Computed values

PET-OMAD-S (machine-learned potential) predicts that Sc$_4$Ti$_4$Si$_3$Ge (I4mm) has a volume per atom of 17.7 Å3/atom.
DFT-PBEsol predicts that a Pb substitutional on Al in CuAlSe$_2$ (R3m) (site fraction 1/7) has a density of electronic states g(E) within roughly 0.4 eV on either side of the Fermi level of 0.178 states/eV per atom.
DFT-PBEsol gives a Fe substitutional on Co (site 4 of 4) in Nb$_2$Co$_8$NiAl (P3m1) (site fraction 1/24) a substitutional energy of 0.04 eV.
PBEsol+DMFT gives a (001) slab of Hf$_4$VC$_5$ (thickness ≈ 11 Å, indexed as {100} in the underlying cubic cell, Si substituted for the outermost C) a largest paramagnetic-state d-shell local moment at long times of 0.176 μB, a largest unscreened (instantaneous) d-shell local moment of 1.767 μB and a quasiparticle mass enhancement factor m*/m$_b$ of 1.052.
hybrid DFT (HSE06) predicts that a (001) slab of MoNiB$_2$ (thickness ≈ 13 Å, indices referred to the ordered cell, Pt substituted for the outermost Ni) has a density of electronic states g(E) within roughly 0.2 eV on either side of the Fermi level of 0.249 states/eV per atom.
DFT (r2SCAN) predicts that a neutral H interstitial in Pd3As (P1) (32-atom cell) has a maximum host-atom displacement of 0.066 Å.
DFT (r2SCAN) gives the (010) face of CdSn$_5$Se$_6$ (C2/m) (18.8 Å slab) a VBM depth below vacuum of 4.45 eV.
hybrid DFT (HSE06) gives the (010) face of IrCoNiAl$_3$ (Amm2) (4.1 Å slab) a computed band gap of 0.00 eV.
r2SCAN+D3(BJ) gives Hf$_2$S$_2$SeTe (Pm) a heat of formation of -1.57 eV per atom.
DFT (r2SCAN) gives a neutral O interstitial in Sn2Ge3 (Cm) (30-atom cell, Sn-rich) (remark: doubtful: it includes the strain energy of another functional's geometry) an E$_{form}$ of -1.81 eV.
hybrid DFT (HSE06) gives BaGe$_7$P$_{12}$ (R$\bar{3}$) a computed band gap of 1.64 eV. Experimentally, BaGe7P12 (R-3) has a band gap of 1.6 eV (powder, diffuse reflectance).
DFT-PBEsol gives the (010) face of BiGaO$_3$ (Pmc2$_1$) (5.9 Å slab) a VBM depth below vacuum of 5.24 eV.